Simulation summary

ZnGa2GeN4 [I-42m], +3% biaxial strain in the (001) plane by r2SCAN => calculated smallest direct gap 1.781 eV [measured: unstrained ZnGa2GeN4 (alloy, P63mc): band gap = 3.02 eV]
MoPt [P-6m2], on the lattice of MoRu by r²SCAN+SOC => density of states within about 0.2 eV of the Fermi level 0.693 states/eV per atom, mean Fermi velocity 6.036 10⁵ m/s